Ag5IO6 in R-3c by GGA-PBE -> formation energy from the elements -0.14 eV/atom
Ba4B11O20F in Cmc21 by vdW-DF2 -> volume 12.8 A^3/atom [expt.: volume = 12.04 Å³/atom (296 K, diffraction)]
Tl4CdI6 in P4/mnc by GGA-PBEsol -> volume 35.4 A^3/atom [expt.: volume = 37.12 Å³/atom (diffraction)]
MnSiO3 in P21/c by r²SCAN -> formation energy from the elements -2.60 eV/atom [expt.: MnSiO3 (P-1): formation enthalpy = -301.3 kcal/mol (298 K)]